First-principles data

DFT-PBEsol run on trigonal PbSn2C3 (#156), -2% uniaxial strain along [0001] finished: atomic volume = 16.4 Å3/atom
DFT-PBEsol run on MnZn4Se5 (R3m) finished: atomic volume = 22.8 Å3/atom
DFT-PBE run on Au2IrV2C5 (Imm2) finished: atomic volume = 10.8 Å3/atom
MACE-MPA-0 (machine-learned potential) run on tetragonal ordered Zr0.5Ti0.5O2 (#115) finished: atomic volume = 11.1 Å3/atom
PET-OMat-S (machine-learned potential) run on monoclinic EuGaO3 (#12), -1.6% uniaxial strain along [100] finished: atomic volume = 14.3 Å3/atom
SevenNet-l3i5 (machine-learned potential) run on SnSi2O6 (C2) finished: atomic volume = 14.8 Å3/atom
PET-MAD-S 1.6 (machine-learned potential) run on hexagonal Au2CuSn3 (#193), +1% biaxial strain in the (0001) plane finished: atomic volume = 21.8 Å3/atom
DFT-PBE run on trigonal InGa2N3 (#156) finished: atomic volume = 13.2 Å3/atom
r2SCAN+D4 run on Na2BaSi4 (Ima2) finished: atomic volume = 26.0 Å3/atom; vs experimental value: volume = 26.21 Å³/atom (296 K, diffraction)
MEAM (force field) run on L10 NiFe (P4/mmm), +3% biaxial strain in the (110) plane finished: atomic volume = 11.8 Å3/atom; vs experimental value: unstrained NiFe (P4/mmm): volume = 11.49 Å³/atom (diffraction)
CHGNet 0.3.0 (machine-learned potential) run on monoclinic TaNb2VO10 (#6), -0.5% uniaxial strain along [100] finished: atomic volume = 14.0 Å3/atom
MACE-MPA-0 (machine-learned potential) run on HgPtP (P4/nmm), at 1.5 GPa finished: atomic volume = 18.4 Å3/atom
DFT-r2SCAN run on rhombohedral ZrW3C4 (#166) finished: atomic volume = 10.9 Å3/atom
DFT-PBEsol run on hexagonal Pb3C2Ge (#186) finished: atomic volume = 22.4 Å3/atom
MACE-MPA-0 (machine-learned potential) run on hcp Ir, -1.5% biaxial strain in the (11-20) plane finished: atomic volume = 14.2 Å3/atom; vs experimental value: unstrained Ir (Fm-3m): volume = 14.15 Å³/atom (diffraction)
DFT (LDA) run on hexagonal BN finished: atomic volume = 8.7 Å3/atom; vs experimental value: volume = 9.04 Å³/atom (diffraction)